Computed values

PBEsol+D3(BJ) run on K5Sr2P3 [I4/mmm] (remark: doubtful: it includes the strain energy of another functional's geometry) finished: E_f = -0.5 eV atom⁻¹
PBE run on TiGeSi [Imm2] finished: E_f = -0.3 eV atom⁻¹
PET-OMat-S (machine-learned potential) run on BiTeCl [P6_3mc] (remark: doubtful: it includes the strain energy of another functional's geometry) finished: E_f = -0.7 eV atom⁻¹; vs experiment: formation enthalpy = -165 kJ/mol (give or take 0.023, at 298 K, from vapour pressures)
MACE-MPA-0 (machine-learned potential) run on KNaSb2O6 [R3] finished: E_f = -1.8 eV atom⁻¹
PBEsol run on MgCdO2 [Pm] finished: E_f = -1.8 eV atom⁻¹
PBE run on HfZrSi2SeS [Imm2] (remark: doubtful: it includes the strain energy of another functional's geometry) finished: E_f = -1.1 eV atom⁻¹
PET-OMat-S (machine-learned potential) run on Hf5CP3N [Cm] finished: E_f = -1.2 eV atom⁻¹
MACE-MPA-0 (machine-learned potential) run on tantalum zirconium niobium nitride Ta3Zr2NbN3 [Cm] finished: E_f = -1.0 eV atom⁻¹
PET-OMat-S (machine-learned potential) run on TaSnSe4 [P2/m] (remark: doubtful: it includes the strain energy of another functional's geometry) finished: E_f = -0.5 eV atom⁻¹
PBE run on VWN2 [Imm2] finished: E_f = -0.7 eV atom⁻¹
PET-OMAD-S (machine-learned potential) run on wurtzite MgTe [P6_3mc] finished: E_f = -0.8 eV atom⁻¹; vs experiment: formation enthalpy = -209.3 kJ/mol (wurtzite, 298 K)
LDA run on MoW3Te8, sheet finished: E_f = -0.1 eV atom⁻¹
r²SCAN run on NaBi intermetallic [P4/mmm] finished: E_f = -0.4 eV atom⁻¹; vs experiment: formation enthalpy = -15.6 kcal/mol (298 K)
PBE run on lithium hafnium oxide Li8HfO6 [R-3] finished: E_f = -2.3 eV atom⁻¹
PET-OMAD-S (machine-learned potential) run on In5P3Sb2 [Imm2] finished: E_f = -0.1 eV atom⁻¹
PET-OMat-S+D3(BJ) (machine-learned potential) run on FeOCl-type HfNCl, freestanding sheet, 1 layer finished: E_f = -2.0 eV atom⁻¹
PBE run on HfZrAs4 [Pmn21] (remark: doubtful: it includes the strain energy of another functional's geometry) finished: E_f = -0.8 eV atom⁻¹
WC run on GaAl3B2As4P2 [Cm] (remark: doubtful: it includes the strain energy of another functional's geometry) finished: E_f = -0.2 eV atom⁻¹
r²SCAN run on Na4AgAu3Te2Se2 [Fmm2] finished: E_f = -0.6 eV atom⁻¹
PBEsol run on PtNiSi2 [Pmc21] (remark: doubtful: it includes the strain energy of another functional's geometry) finished: E_f = -0.7 eV atom⁻¹
PBE run on Cu3TeS3Cl [R3m] finished: E_f = -0.2 eV atom⁻¹
PBEsol run on zirconium titanium silicide ZrTiSi4 [Amm2] (remark: doubtful: it includes the strain energy of another functional's geometry) finished: E_f = -0.7 eV atom⁻¹
PBE run on scandium titanium nitride ScTi3N4 [Pm-3m] finished: E_f = -1.8 eV atom⁻¹
PBE+D3(BJ) run on PdTa2S3Se3 [Cm], freestanding sheet, 1 layer finished: E_f = -0.7 eV atom⁻¹
PBE+D3 run on indium gallium aluminum oxide InGaAl2O6 [R3] (remark: doubtful: it includes the strain energy of another functional's geometry) finished: E_f = -2.3 eV atom⁻¹
AM05 run on Ca3Ag3AsP2 [P-62m] finished: E_f = -0.8 eV atom⁻¹
vdW-DF-cx run on W4S5Te3 [P3m1] finished: E_f = -0.6 eV atom⁻¹
PBE+D3(BJ) run on ZnSiN2 [R3m] (remark: doubtful: it includes the strain energy of another functional's geometry) finished: E_f = -0.6 eV atom⁻¹
PBE+D3(BJ) run on molybdenum tungsten vanadium sulfide Mo2WVS8 [Pmm2] finished: E_f = -1.0 eV atom⁻¹
PBEsol run on scandium vanadium germanide ScVGe2 [Pmn2_1] (remark: doubtful: it includes the strain energy of another functional's geometry) finished: E_f = -0.5 eV atom⁻¹
MACE-MPA-0 (machine-learned potential) run on α-SnO [P4/nmm] (remark: doubtful: it includes the strain energy of another functional's geometry) finished: E_f = -1.4 eV atom⁻¹; vs experiment: formation enthalpy = -285 kJ/mol (298 K)
PBE run on HfPtS2Se2 [Imm2] finished: E_f = -0.8 eV atom⁻¹